Computed values

Ti3N2H (P-3m1) | r²SCAN | volume 9 Å^3/atom
Sr3SnCl8 (I4/mmm) | r²SCAN | volume 28 Å^3/atom
Cs2SrTe2 (P21/c), spin-paired calculation | r²SCAN | volume 53 Å^3/atom
Pt5Cu4Ge (P4/m) | r²SCAN | volume 14 Å^3/atom
YScSe2 (R-3m) | r²SCANh | volume 22 Å^3/atom
NaCuZrSe3 (Pnma) | r²SCAN+rVV10 | volume 22 Å^3/atom
KSmO2 (R-3m) | r²SCAN | volume 17 Å^3/atom
YCu6O8I (Fm-3m) | r²SCAN | volume 12 Å^3/atom
Ba4Mn3O10 (Cmce) | HSE06 | volume 14 Å^3/atom
InAsTe3 (P21/m) | r²SCAN+rVV10 | volume 30 Å^3/atom
K6CdBr8 (Fm-3m) | r²SCAN+rVV10 | volume 36 Å^3/atom
Ta24W7Ga (Fm-3m) | r²SCAN | volume 17 Å^3/atom
Ge3TeSe2 (P3m1) | r²SCAN+D4 | volume 25 Å^3/atom
hexagonal yttrium manganite (P63cm) | r²SCAN | volume 12 Å^3/atom [experiment: volume 12.52 Å³/atom (200 K, diffraction)]
Li8TaNb7O24 (R3) | HSE06 | volume 11 Å^3/atom
ilmenite-type sodium niobate (R-3) | HSE06 | volume 13 Å^3/atom [experiment: volume 12.83 Å³/atom (diffraction)]